Crystal & Space group & Case & Functional & Remark & Result & expt. \\
\hline
LaMnN2 & Pmmn & - & DFT (r2SCAN) & - & N2 release energy 3.02 eV per molecule; first-step weight loss due to N2 release 2.4 % & - \\
FePd & P21/m & (102) facet & DFT (r2SCAN) & - & electron work function 4.61 eV & - \\
AgAsIn2S2 & I-4m2 & (001) facet & r2SCAN+rVV10 & - & surface energy γ 0.38 J m-2 & - \\
B2F10Si & I-4m2 & - & DFT (r2SCAN) & - & formation energy per atom -3.05 eV/atom & - \\
Au2CoTe5 & P-3m1 & - & r2SCAN+rVV10 & - & formation energy per atom -0.04 eV/atom & - \\
La2PNSe4 & P21/c & - & r2SCAN+rVV10 & - & theoretical electronic band gap 1.48 eV & - \\
CaSi2Sr4 & P63/mmc & - & DFT (r2SCAN) & - & largest local moment 0.09 Bohr magnetons; magnetisation μ_0M 0.00 T; absolute value of the spin polarization at E_F 0.00 % & - \\
AlBe2N4Nb & I-42m & - & r2SCAN+rVV10 & - & V/N 9.8 Å^3/atom & - \\
orthorhombic BMn2 & Fddd & - & DFT (r2SCAN) & - & energy release (−ΔE) on reactive uptake of N2 3.64 eV per molecule; N2 mass uptake (step 1) 11.6 % & - \\
AlSnAsO4 & Pbam & - & r2SCAN+rVV10 & - & formation energy per atom -2.09 eV/atom & - \\
CsSnAs & P63mc & - & DFT (r2SCAN) & - & formation energy per atom -0.48 eV/atom & - \\
CuCoO2 & P63/mmc & - & hybrid DFT (HSE06) & - & bulk modulus calculated with the HSE06 hybrid functional 203 GPa; modulus of rigidity from HSE06 79 GPa; Young's modulus E from the HSE06 hybrid functional 210 GPa & - \\
alpha-quartz GeO2 & P3121 & - & DFT (r2SCAN) & - & rigidity modulus 27 GPa; Young's modulus of elasticity 67 GPa & GeO2 (amorphous): shear modulus = 18.7 GPa (glass, listed for glass transition range), Young's modulus = 43 GPa \\
O4TcW & I41md & - & DFT (r2SCAN) & not an altermagnet & current spin polarization P (maximized over direction) 0.00 %; maximal altermagnetic spin-splitting energy 0.00 eV; average AM spin splitting 0.000 eV & - \\
O2Zr & P21/m & - & the learned potential PET-MAD, at its own relaxed structure and not DFT's & - & equilibrium volume predicted by a machine-learned interatomic potential 11.84 Å^3/atom; E_f (MLIP energies, MLIP-relaxed geometries) -3.737 eV/atom; machine-learned force field energy above the hull of competing phases at MLFF-optimised geometries 19 meV per atom & O2Zr (P21/c): volume = 11.72 Å³/atom (diffraction); O2Zr (baddeleyite, P21/c): formation enthalpy = -3.8023 eV/atom \\
BeCu2O4 & Pnma & - & hybrid DFT (HSE06) & - & theoretical E_g^dir 2.01 eV & - \\
Al12La5V14 & P-4m2 & - & DFT (r2SCAN) & - & V/N 18.8 Å^3/atom & - \\
B2BiSe6 & P-1 & - & r2SCAN+rVV10 & - & V/N 26.5 Å^3/atom & - \\
HfO4Tc & P2/c & - & DFT (r2SCAN) & - & formation energy per atom -2.67 eV/atom & - \\
As4Ni3Ti2 & P-6m2 & - & r2SCAN+rVV10 & - & mass per unit volume 7.06 g cm⁻³; energy relative to the most stable decomposition products 104 meV per atom; E_coh per atom 4.67 eV/atom; density of states at the Fermi level 0.56 per eV per atom & - \\
Mn2Sc2S5 & P2/m & - & r2SCAN+rVV10 & - & mass per unit volume 3.33 g cm⁻³; energy relative to the most stable decomposition products 15 meV per atom; E_coh per atom 5.13 eV/atom & - \\
MoO3Sn & P-1 & - & r2SCAN+rVV10 & - & V/N 14.9 Å^3/atom & - \\
InPd3 & P63/mmc & - & DFT (r2SCAN) & - & V/N 16.0 Å^3/atom & - \\
Ag3GaO4Pd & P-3m1 & - & DFT (r2SCAN) & - & V/N 13.2 Å^3/atom & - \\
NiO & Fm-3m & - & hybrid DFT (HSE06) & - & formation energy per atom -1.48 eV/atom & formation enthalpy = -244 kJ/mol, or -1.26 eV/atom (298 K) \\
InNb3O6 & P21/c & - & DFT (r2SCAN) & - & V/N 13.6 Å^3/atom & - \\
B2Fe8LuSc & P6/mmm & - & DFT (r2SCAN) & - & mass per unit volume 7.59 g cm⁻³; energy relative to the most stable decomposition products 79 meV per atom; E_coh per atom 5.01 eV/atom; density of states at the Fermi level 0.37 per eV per atom & - \\
CuLu2MnO5 & P-6m2 & - & r2SCAN+U & - & V/N 13.1 Å^3/atom & - \\
Cs2Fe2GaO6Rb & P21 & - & hybrid DFT (HSE06) & - & theoretical E_g^dir 4.51 eV & - \\
H2MnN6V11 & Pm & - & DFT (r2SCAN) & - & rigidity modulus 152 GPa; Young's modulus of elasticity 381 GPa & - \\
HNi4Pd4 & C2/m & - & DFT (r2SCAN) & - & V/N 11.9 Å^3/atom & - \\
Al2As4CdSn & Pmn21 & - & a photovoltaic cell's simulation (drift-diffusion, with HSE06's gap and AMSET on r2SCAN's bands) & - & solar cell efficiency 17.7 %; fill factor under solar illumination 79 %; short-circuit responsivity under the solar spectrum 287 mA/W; open-circuit photovoltage under sunlight 0.78 V & - \\